Computed values

ScSiTe₃ (No. 162) | r2SCAN+rVV10 | cell volume per atom 31 Å3/atom
MgZn4Se5 (R3m) | rev-vdW-DF2 | cell volume per atom 24 Å3/atom
Zn₃CuO₄ (No. 221) | vdW-DF3-opt1 | cell volume per atom 10 Å3/atom
orthorhombic SiS₂ | HSE06+D3 | cell volume per atom 26 Å3/atom; vs expt.: volume 24.96 Å³/atom (diffraction)
Ni3InSn2 (P6/mmm), -3% biaxial strain in the (0001) plane | vdW-DF-cx | cell volume per atom 17 Å3/atom
Rb₃TlCl₄ (No. 139), (100)-plane biaxial strain: +3% | PET-OMat-S (machine-learned potential) | cell volume per atom 39 Å3/atom
Mg₂Au₂Al (No. 12) | r2SCAN | cell volume per atom 19 Å3/atom
ordered Cd₀.₇₅Zn₀.₂₅Te (No. 38), -3% uniaxial deformation along [100] | PBEsol | cell volume per atom 32 Å3/atom
ordered LiCl₀.₇₅Br₀.₂₅ (No. 221), (001)-plane biaxial strain: -1.2% | HSE06 | cell volume per atom 17 Å3/atom
In₂NSb (No. 26) | PBEsol+D3(BJ) | cell volume per atom 23 Å3/atom
L10 VIr (No. 123) | MACE-MPA-0 (machine-learned potential) | cell volume per atom 14 Å3/atom; vs expt.: volume 13.79 Å³/atom (diffraction)
IrCu₃ (No. 47) | PBEsol | cell volume per atom 12 Å3/atom
LaSbO₄ (No. 88) | SevenNet-l3i5 (machine-learned potential) | cell volume per atom 15 Å3/atom
NbW₂Mo₂C₅ (No. 156) | SCAN | cell volume per atom 11 Å3/atom
Ti₄TaWAl₆ (No. 12) | r2SCAN | cell volume per atom 16 Å3/atom
In₂SnTe₅ (No. 1) | HISS | cell volume per atom 40 Å3/atom
HfCuPd₃Zn (No. 160) | PET-OMat-S (machine-learned potential) | cell volume per atom 16 Å3/atom
Tl₃H₂F (No. 139) | r2SCAN | cell volume per atom 22 Å3/atom
VSe (P63/mmc), +2% uniaxial strain along [0001] | PBEsol (remark: not the ground state) | cell volume per atom 17 Å3/atom; vs expt.: unstrained VSe (P63/mmc): volume 16.59 Å³/atom (diffraction)
ordered PbS₀.₂₅Se₀.₅Te₀.₂₅ (No. 160), pressure: 6 GPa | HSE06 | cell volume per atom 27 Å3/atom
ordered Ga₀.₇₅Al₀.₂₅P₀.₂₅Sb₀.₇₅ (No. 25) | PBEsol | cell volume per atom 26 Å3/atom
AgMg₃Zn₂ (No. 38) | MACE-MPA-0 (machine-learned potential) | cell volume per atom 18 Å3/atom
Eu₄O₄SeS (No. 12) | SevenNet-l3i5 (machine-learned potential) | cell volume per atom 19 Å3/atom
Ni₄Au (No. 166), pressure: 2 GPa | CHGNet 0.3.0 (machine-learned potential) | cell volume per atom 12 Å3/atom